Calculated properties

Crystal  Symmetry  Case  Functional  Remark  Result  expt.
In₂GaAl₃P₆  C2, #5  Si_In defect (site 1 of 2), 1 in 6  mBJ  -  calculated widest band gap in the vicinity of the Fermi level 2.092 eV; calculated gap between the highest occupied and lowest unoccupied levels 0.000 eV  -
CmAs  -  (001)-cut slab, about 12 Å thick, with Y for the outermost Cm  HSE06  -  calculated E_g 0.00 eV  -
Cs₃K₂AuAs₂  -  (112̄0)-cut slab, about 9 Å thick (on the ordered crystal's own axes), with Ag for the outermost Au  HISS+SOC  -  IP 2.60 eV  -
Hf₃ZrS₅Se₃  P3m1, #156  neutral S_Se defect (site 2 of 3), 36-atom cell  HSE06+D3(BJ)  -  calculated widest band gap in the vicinity of the Fermi level 0.803 eV; calculated gap between the highest occupied and lowest unoccupied levels 0.803 eV  -
iron(II,III) sulfide  C2/m, #12  -  BLYP  -  DOS within ~0.4 eV of E_F 0.899 states/eV per atom; DOS spin polarization near E_F -34.19 %; maximum atom-resolved spin moment 1.693 μB  Fe3S4 (Fd-3m): ordered moment 3.25 μB (for Fe, 10 K, neutron powder diffraction)
CuCdAlTe₃ (010)  Cm, #8  4.3 Å film  HSE06  -  IP 5.59 eV  -
V₄C₂PS  P6̄m2, #187  N_C defect, 1 in 8  LDA  doubtful: it includes the strain energy of another functional's geometry  ΔE_sub -1.58 eV  -
NiSnSb  R3̄m, #166  Pb_Sb defect, 1 in 8  HISS  -  DOS within ~0.4 eV of E_F 0.373 states/eV per atom  -
Ge2PtSe2Te2  C2/m  sheet, 1 layer  TASK  -  IP 5.66 eV  -
Hf₂Ta₄C₅  C2/m, #12  N_C defect (next to 6 Hf), 1 in 15  PET-OMAD-S (machine-learned potential)  -  ΔE_sub -1.95 eV  -
NaAlP₂Se₆  C2, #5  free-standing 2D crystal, 3 layers  HSE06+D3  -  IP 6.69 eV  -
Au₄Ag₇  P6̄m2, #187  -  r²SCAN  -  length of lattice vector a 9.125 Å; lattice parameter c 2.814 Å  -
Fe2HfF8  I-42m  (110) surface, 10.4 Å film  HSE06  -  IP 7.16 eV  -
o-hafnium oxide  Pca2₁, #29  Sn_Hf defect, 1 in 8  GGA-PBEsol  -  calculated widest band gap in the vicinity of the Fermi level 3.713 eV; calculated gap between the highest occupied and lowest unoccupied levels 3.713 eV  HfO2 (phase not stated): band gap 5.6 eV (approximate, gate dielectric)
NbNiCuAl (110)  F4̄3m, #216  10.6 Å film  r²SCAN+rVV10  -  DOS within ~0.2 eV of E_F 0.454 states/eV per atom  -
YCrO3  Pnma  -  GGA-PBEsol  not the ground state  net magnetic moment μ 0.60 μ_B/atom  -
cubic indium nitride  -  Cl_N defect, 1 in 16  r²SCAN  doubtful  ΔE_sub 0.55 eV  -
ZrVAg  P4/nmm  (101) surface, 11.8 Å film  r²SCAN+SOC  -  work function 3.92 eV  -
Ta6V7  R-3m  (10-11) surface, 8.5 Å film  GGA-PBEsol  -  work function 4.11 eV  -
MgYNiCu  F4̄3m, #216  -  r²SCAN+rVV10  -  calculated E_g 0.00 eV  -
ZrGe₃  -  (001)-cut slab, about 10 Å thick, with Sc for the outermost Zr  HSE06  -  calculated E_g 0.00 eV  -
Zr₃Ta₅C₈  Cm, #8  neutral Oᵢ defect, 48-atom cell, from the pure elements  r²SCAN  -  formation energy 1.17 eV  -
HfZrTi6N8  Fmmm  -  GFN1-xTB (tight binding)  -  V/N 9.4 Å^3/atom  -
CoAuCu₄Sn₆ (101̄0)  P3̄m1, #164  7.1 Å film  GGA-PBEsol  -  DOS within ~0.2 eV of E_F 0.648 states/eV per atom  -
Ca2MgCoS4  Pmm2  -  r²SCAN  doubtful: the reference from which the result counts may be unsound  excess enthalpy over a mechanical mixture of Pmmn CaMgS₂ and Pmmn CaCoS₂ 14.82 meV atom⁻¹  -
CsAuCdSe₂  C2/m, #12  neutral V_Au defect, 30-atom cell  DD-RSH-CAM  doubtful  total spin magnetic moment of the cell 1 μB  -
yttrium oxytungstate  P4₂/mnm, #136  Sr_Y defect, 1 in 8  MS-PBEl  doubtful: the k-mesh, or the interpolation on it, may be too coarse  total spin magnetic moment of the cell 0.922 μB; maximum atom-resolved spin moment 0.071 μB  -
In₃AlSb₃As  Pm, #6  -  PET-OMAD-S (machine-learned potential)  -  polycrystalline shear modulus in the Voigt-Reuss-Hill approximation 21.88 GPa; Young's modulus E in the Hill approximation 56.49 GPa; maximum phonon frequency at Γ (simulation cell) 301.9 1/cm; excess enthalpy over a mechanical mixture of Amm2 In₃AlSb₄ and Amm2 In₃AlAs₄ 14.67 meV atom⁻¹; ν_H 0.291; hardness (Vickers, empirical estimate) 3.304 GPa  -
Na₂Cu₂ZrS₄ (001)  C2/m, #12  19.5 Å film  GGA-PBEsol  -  specific surface energy 0.32 J m⁻²  -
Ca₅Ga₂Al  Fmmm, #69  In_Ga defect, 1 in 8  PET-MAD-S 1.6 (machine-learned potential)  -  ΔE_sub 0.11 eV  -
NbW (010)  Cmmm, #65  9.1 Å film  rMS-RPBEl  -  DOS within ~0.2 eV of E_F 0.832 states/eV per atom  -
MoIr2  Pnma  (100) surface, 9.5 Å film  GAM  doubtful: it includes the strain energy of another functional's geometry  specific surface energy 3.13 J m⁻²  -